First-principles data

According to SevenNet-l3i5 (machine-learned potential), PtNi$_2$ (I4/mmm) (same cell size and shape as FeNi$_2$) (remark: without LO-TO splitting) has a top zone-centre optical mode of 341 cm^-1. At the SCAN level, Mg$_3$FeSi$_2$O$_8$ (Pmc2$_1$) shows a total magnetic moment per atom of 0.29 μB/atom. According to SevenNet-0 (machine-learned potential), Gd$_2$Au$_2$GaP (P$\bar{6}$m2) has a ΔH$_f$ of -0.90 eV/atom. According to PBE, La$_6$PdNi$_{12}$Ag$_4$ (Im$\bar{3}$m) has a total magnetic moment per atom of 0.00 μB/atom. At the PBEsol level, LaH$_3$O$_3$ (P6$_3$) shows a lowest zone-center optical phonon frequency (negative if imaginary) of 110.1 cm^-1, a mean high-frequency relative permittivity of 3.536, a zero-frequency electronic refractive index (directional average) of 1.880 and a refractive index difference n$_e$ − n$_o$ of 0.064. Experiment gives LaH3O3 (P63/m) a refractive index of 1.76 (at 589 nm, only one index listed). According to MACE-MPA-0 (machine-learned potential), Co$_2$Pd (P$\bar{3}$m1) (under biaxial strain of -2% in the (0001) plane) has an E(ε) − E(0) of 13.83 meV/atom and an average in-plane stress (tensile positive) of -9.284 GPa. At the TPSS level, Sr$_2$InTaO$_6$ (C2/m) (under biaxial strain of +2% in the (100) plane) shows a calculated bandgap of 3.79 eV. Experimentally, unstrained Sr2InTaO6 (P21/c) has a band gap of 3.84 eV (powder, diffuse reflectance). At the r2SCAN+rVV10 level, HfNb$_4$N$_5$ (Immm) shows a calculated bandgap of 0.00 eV. At the PBEsol+D3 level, Cd$_2$C (Fm$\bar{3}$m) shows an average DOS within approximately ±0.2 eV of the Fermi level of 0.119 states/eV per atom. According to GLLB-SC, Ge$_2$N$_2$O (Imm2) has a directional harmonic mean hole mass ⟨1/m$_h$*⟩⁻¹ of 1.725 m₀. At the MACE-MPA-0 (machine-learned potential) level, Mn$_2$NiCu (R3m) shows an atomic volume of 11.4 Å^3/atom. At the PBEsol level, Cd$_3$Se$_2$Te (P3m1) (under biaxial strain of +3% in the (0001) plane) shows a lowest zone-center optical phonon frequency (negative if imaginary) of 28.05 cm^-1. At the PBEsol level, Al2PAs (P-4m2) (P-4m2 order with 22% unlike pairs) shows a calculated bandgap of 1.25 eV. At the LDA level, W$_5$HfSi$_9$ (Fmm2) shows an average DOS within approximately ±0.4 eV of the Fermi level of 0.187 states/eV per atom. According to PBEsol, simple cubic antimony has an atomic volume of 28.7 Å^3/atom. In experiments on it, the volume is 31.55 Å³/atom (diffraction). According to SevenNet-0+D3(BJ) (machine-learned potential), Sr$_2$TiZrO$_6$ (I4/m) has an atomic volume of 13.0 Å^3/atom. At the PBE level, VNbO4 (Cmmm) (+1% uniaxial strain along [010]) shows a total magnetic moment per atom of 0.31 μB/atom. According to PBE, Y$_6$Fe$_4$Pd$_{13}$ (Im$\bar{3}$m) has an atomic volume of 18.7 Å^3/atom. At the r2SCAN+rVV10 level, InGaSeTe (R3m) (under biaxial strain of -1.2% in the (0001) plane) shows a calculated smallest direct gap of 0.986 eV. According to PBEsol, ScInAlN$_3$ (P3m1) (same cell size and shape as ScInGaN$_3$) has an average distance from each atom to its closest neighbor of 2.195 Å and a ⟨d⟩ from the Al site to its 6 NNs of 2.144 Å. According to r2SCAN+D3(BJ), Li$_3$In (Fm$\bar{3}$m) has a C$_{44}$ of 29.88 GPa and a ν (Hill average) of 0.245. According to PBE, Ti$_3$Co$_3$Ge$_2$Si (P$\bar{6}$) (under biaxial strain of -1% in the (0001) plane) has an atomic volume of 13.4 Å^3/atom. According to rigid-ion Morse (force field), CuAlO2 (I-42d) (+2.4% biaxial strain in the (001) plane) has an E(ε) − E(0) of 3.418 meV/atom and an average in-plane stress (tensile positive) of 2.292 GPa. According to BLYP, CoCuAl$_5$ (Cm) has an average DOS within approximately ±0.2 eV of the Fermi level of 0.357 states/eV per atom.